GFN1-xTB (tight binding) predicts that S<sub>2</sub>W (space group P6<sub>3</sub>/mmc) (under biaxial strain of +3.6% in the (0001) plane, other dimensions fixed) has a m<sub>h</sub>* (harmonic average over directions) of 0.594 m_e, an elastic strain energy of 31.44 meV per atom and a ⟨σ<sub>∥</sub>⟩ (tension positive) of 7.655 GPa. In the lab, S2W (single layer, P63/mmc) shows a hole mass of 0.4 m_e (monolayer, film, 110 K, ARPES).
GGA-PBEsol gives BaH<sub>2</sub>Te<sub>2</sub>Ti (space group Pmm2) (remark: doubtful: the gap is so narrow that the bands may be inverted) a m<sub>h</sub>* (harmonic average over directions) of 0.290 m_e.
GGA-PBEsol predicts that BiS2 (space group C2/m) has a m<sub>h</sub>* (harmonic average over directions) of 0.298 m_e.
vdW-DF-cx gives 3C-SiC (space group F-43m) (-0.5% uniaxial strain along [001]) a m<sub>h</sub>* (harmonic average over directions) of 0.502 m_e, an elastic strain energy of 0.263 meV per atom and a uniaxial stress (tension positive) of -1.600 GPa. As measured, unstrained SiC (3C, F-43m) has a hole mass of 0.45 m_e.
LAK gives YNbO4 (space group Cmmm) (at 12 GPa) a m<sub>h</sub>* (harmonic average over directions) of 2.130 m_e.
GGA-PBEsol gives Cd2InAl3O8 (space group Cm) (+3% biaxial strain in the (001) plane) (remark: doubtful) a m<sub>h</sub>* (harmonic average over directions) of 2.554 m_e.
r²SCAN+D4 predicts that C<sub>2</sub>CaO<sub>6</sub>Sr (space group Pmc2<sub>1</sub>) (biaxial ε<sub>∥</sub> = +0.75%, (001) plane) (remark: doubtful) has a m<sub>h</sub>* (harmonic average over directions) of 3.904 m_e.
GGA-PBE gives tetragonal O<sub>3</sub>SrTi (space group I4/mcm) (biaxial ε<sub>∥</sub> = -1.2%, (001) plane) (remark: doubtful) a m<sub>h</sub>* (harmonic average over directions) of 1.639 m_e.
GGA-PBE gives GaAl4P5 (space group Imm2) (-0.5% uniaxial strain along [010]) a m<sub>h</sub>* (harmonic average over directions) of 0.320 m_e, an elastic strain energy of 0.207 meV per atom and a uniaxial stress (tension positive) of -0.632 GPa.
rev-vdW-DF2 predicts that CuMoP2S6 (space group C2) (remark: doubtful: the gap is so narrow that the bands may be inverted) has a m<sub>h</sub>* (harmonic average over directions) of 1.609 m_e.
optB88-vdW gives Br<sub>4</sub>SnSr (space group P4/nmm) (pressure: 1 GPa) a m<sub>h</sub>* (harmonic average over directions) of 0.950 m_e.
GGA-PBE predicts that In<sub>8</sub>S<sub>6</sub>SeTe (space group Cm) (biaxial ε<sub>∥</sub> = -1%, (010) plane) has a m<sub>h</sub>* (harmonic average over directions) of 0.810 m_e.